[hybrid DFT (HSE06)] triclinic Cu2WO4 [P-1]: volume = 14 Å³/atom [experimental value: Cu2WO4 (P1): volume 12.58 Å³/atom (diffraction)]
[HSEsol] orthorhombic TiO(SO4) [Pnma]: volume = 13 Å³/atom [experimental value: volume 12.95 Å³/atom (298 K, diffraction)]
[DFT (r2SCAN)] triclinic Fe15Pt40Bi [P1]: volume = 15 Å³/atom
[DFT (r2SCAN)] MnAl31 [Pm-3m]: volume = 16 Å³/atom
[DFT (r2SCAN)] hexagonal Hf2TaMn3 [P63/mmc]: volume = 17 Å³/atom
[r2SCAN+rVV10] triclinic In2SnBr6 [P-1]: volume = 36 Å³/atom
[DFT (r2SCAN)] Tm2O2S [P-3m1]: volume = 15 Å³/atom [experimental value: volume 15.90 Å³/atom (diffraction)]
[DFT (r2SCAN)] orthorhombic LaNiB3O7 [Cmme]: volume = 9 Å³/atom
[r2SCAN+rVV10] triclinic Ge4SeS3 [P-1]: volume = 22 Å³/atom
[DFT (r2SCAN)] Cu5O2(PO4)2 [P-1]: volume = 11 Å³/atom [experimental value: volume 11.35 Å³/atom (diffraction)]
[DFT (r2SCAN)] inverse perovskite Ba3PbO: volume = 33 Å³/atom [experimental value: volume 32.54 Å³/atom (diffraction)]
[DFT (r2SCAN)] monoclinic K2Ba3Br8 [C2], non-spin-polarized: volume = 37 Å³/atom
[DFT (r2SCAN)] monoclinic Cu2Al2TeS3 [C2]: volume = 20 Å³/atom
[DFT (r2SCAN)] orthorhombic Y2InGaGe [Pmc21]: volume = 23 Å³/atom
[hybrid DFT (HSE06)] orthorhombic TiV2O4 [Cmmm]: volume = 11 Å³/atom
[DFT (r2SCAN)] RbCdBr3 [Pnma]: volume = 32 Å³/atom
[DFT (r2SCAN)] tetragonal Ti3AlN [P4/mbm], non-spin-polarized: volume = 14 Å³/atom
[r2SCANh] cubic Sr16TiGe15O48 [Fm-3m]: volume = 11 Å³/atom
[DFT (r2SCAN)] Sr2PaO4 [Pbam]: volume = 17 Å³/atom
[r2SCAN+rVV10] TiReB [Cmcm]: volume = 12 Å³/atom
[DFT (r2SCAN)] orthorhombic CsUSbO6 [Imma]: volume = 17 Å³/atom
[DFT (r2SCAN)] monoclinic In3Mo15S19 [P21/m]: volume = 20 Å³/atom
[DFT (r2SCAN)] monoclinic Ti4Ta2C5F [C2/m]: volume = 11 Å³/atom
[DFT (r2SCAN)] orthorhombic Pr5Pb2Bi2 [Cmce]: volume = 34 Å³/atom